We ran DFT (PBEsol) on Ru2GdGe2 [I4/mmm, #139] and found that its density of states within about 0.2 eV of the Fermi level is 0.582 states/eV per atom, its spin polarisation near the Fermi level is -7.51 % and its largest spin moment on one atom is 6.802 μB. We ran WC on HfZr3N4 [R-3m] (-2.25% uniaxial strain along [0001]) and found that its density of states within about 0.2 eV of the Fermi level is 0.301 states/eV per atom. When NiPdPtCo [Pm, #6] (+0.5% biaxial strain in the (001) plane) is calculated with DFT (PBE), the density of states within about 0.2 eV of the Fermi level is 1.234 states/eV per atom, the spin polarisation near the Fermi level is -67.78 % and the largest spin moment on one atom is 1.919 μB. We ran DFT (PBE) on B2 ruthenium aluminide (+1.2% uniaxial strain along [110]) and found that its density of states within about 0.2 eV of the Fermi level is 0.810 states/eV per atom, its mean Fermi velocity is 5.439 10⁵ m/s, its energy relative to the unstrained cell is 1.735 meV/atom and its uniaxial stress, positive in tension is 3.354 GPa. We ran DFT (PBEsol) on NiCu2Zn [P4/mmm] and found that its density of states within about 0.2 eV of the Fermi level is 0.280 states/eV per atom and its mean Fermi velocity is 6.338 10⁵ m/s. When hexagonal rhenium diboride is calculated with DFT-LDA, the density of states within about 0.2 eV of the Fermi level is 0.213 states/eV per atom. When TaTiPd2Si4 [Pm] (at 10 GPa) is calculated with r2SCAN meta-GGA, the density of states within about 0.2 eV of the Fermi level is 0.364 states/eV per atom. When ScTaReZn [F-43m] is calculated with r2SCAN meta-GGA, the density of states within about 0.2 eV of the Fermi level is 0.564 states/eV per atom and the mean Fermi velocity is 3.607 10⁵ m/s. We ran DFT (PBEsol) on L12 Fe3Ge and found that its density of states within about 0.2 eV of the Fermi level is 0.752 states/eV per atom, its mean Fermi velocity is 2.363 10⁵ m/s, its spin polarisation near the Fermi level is -62.54 % and its largest spin moment on one atom is 2.103 μB. In experiments on it, the ordered moment is 2.2 μB (for Fe, by magnetisation measurements). We ran r2SCAN meta-GGA on TiNbN [Pmn2_1, #31] and found that its density of states within about 0.2 eV of the Fermi level is 0.358 states/eV per atom. We ran DFT (PBEsol) on V2ZrN3 [P-3m1, #164] and found that its density of states within about 0.2 eV of the Fermi level is 0.676 states/eV per atom. When Ti3ZrSi4 [Pm, #6] (-0.5% biaxial strain in the (001) plane) is calculated with DFT (PBE), the density of states within about 0.2 eV of the Fermi level is 0.316 states/eV per atom. When Mo2W3N5 [Cm, #8] (+1% biaxial strain in the (100) plane) is calculated with r2SCAN meta-GGA, the density of states within about 0.2 eV of the Fermi level is 0.499 states/eV per atom, the energy relative to the unstrained cell is 3.438 meV/atom and the mean in-plane stress, positive in tension is 5.371 GPa. We ran DFT-LDA on CuZnMg [Imma, #74] (+2.4% uniaxial strain along [100]) and found that its density of states within about 0.2 eV of the Fermi level is 0.236 states/eV per atom. When TiMoN [Imma] is calculated with PW91, the density of states within about 0.2 eV of the Fermi level is 0.613 states/eV per atom. We ran DFT (PBEsol) on Co4NbTi [F-43m, #216] (+1.2% biaxial strain in the (111) plane) and found that its density of states within about 0.2 eV of the Fermi level is 1.490 states/eV per atom, its spin polarisation near the Fermi level is -5.76 %, its largest spin moment on one atom is 0.332 μB and its mean in-plane stress, positive in tension is 5.457 GPa. When AgCu2In [F-43m] (at 6 GPa) is calculated with r2SCAN meta-GGA, the density of states within about 0.2 eV of the Fermi level is 0.249 states/eV per atom and the mean Fermi velocity is 13.60 10⁵ m/s. When GdAuIn [P-62m] (+1.5% shear strain between [11-20] and [0001]) is calculated with DFT (PBE) (remark: doubtful), the density of states within about 0.2 eV of the Fermi level is 0.507 states/eV per atom and the spin polarisation near the Fermi level is -25.04 %. When TaCd3 [Pm-3m] (-0.5% biaxial strain in the (001) plane) is calculated with DFT (PBEsol), the density of states within about 0.2 eV of the Fermi level is 0.349 states/eV per atom, the mean Fermi velocity is 5.493 10⁵ m/s, the energy relative to the unstrained cell is 0.589 meV/atom and the mean in-plane stress, positive in tension is -0.897 GPa. We ran DFT (PBE) on VSr2GaO6 [P4/mmm, #123] and found that its density of states within about 0.2 eV of the Fermi level is 0.094 states/eV per atom. When InPt2YP [P4/nmm, #129] is calculated with r2SCAN meta-GGA, the density of states within about 0.2 eV of the Fermi level is 0.638 states/eV per atom. When A15 Nb3Ge [Pm-3n] is calculated with optB88-vdW, the density of states within about 0.2 eV of the Fermi level is 1.452 states/eV per atom. We ran DFT (PBEsol) on WHfB2 [Amm2, #38] and found that its density of states within about 0.2 eV of the Fermi level is 0.170 states/eV per atom and its mean Fermi velocity is 4.914 10⁵ m/s. When CuRh [R-3m, #166] (at 12 GPa) is calculated with DFT-LDA, the density of states within about 0.2 eV of the Fermi level is 1.149 states/eV per atom, the mean Fermi velocity is 3.888 10⁵ m/s and the enthalpy relative to the Cmmm structure is -108.1 meV/atom. When SnAgLi2 [F-43m, #216] is calculated with r2SCAN meta-GGA, the density of states within about 0.2 eV of the Fermi level is 0.264 states/eV per atom and the mean Fermi velocity is 10.21 10⁵ m/s. We ran r2SCAN meta-GGA on Au3In4Sn2 [P-3m1] (+1.5% uniaxial strain along [0001]) and found that its density of states within about 0.2 eV of the Fermi level is 0.341 states/eV per atom, its energy relative to the unstrained cell is 1.138 meV/atom and its uniaxial stress, positive in tension is 1.066 GPa. We ran DFT (PBE) on Bi2GaTl [P4/mmm, #123] and found that its density of states within about 0.2 eV of the Fermi level is 0.601 states/eV per atom. We ran DFT (PBEsol) on Co3Pd3In2Sb2 [Pmm2] and found that its density of states within about 0.2 eV of the Fermi level is 0.773 states/eV per atom, its spin polarisation near the Fermi level is -31.43 % and its largest spin moment on one atom is 1.141 μB. We ran r2SCAN meta-GGA on Ru2CaSrO6 [I-42m, #121] (-2.4% biaxial strain in the (001) plane) (remark: doubtful: the average over energy may be far from the value at the Fermi level itself, and can even change the other way) and found that its density of states within about 0.2 eV of the Fermi level is 0.254 states/eV per atom. We ran rev-vdW-DF2 on Co2RuSi6 [P-3m1, #164] and found that its density of states within about 0.2 eV of the Fermi level is 0.369 states/eV per atom. We ran DFT (PBEsol) on Sb2B3N5 [R3m, #160] (+2% uniaxial strain along [0001]) and found that its density of states within about 0.2 eV of the Fermi level is 0.309 states/eV per atom, its energy relative to the unstrained cell is 3.105 meV/atom and its uniaxial stress, positive in tension is 4.333 GPa. We ran revPBE on SnCuBaS4 [I4mm, #107] and found that its density of states within about 0.2 eV of the Fermi level is 0.771 states/eV per atom.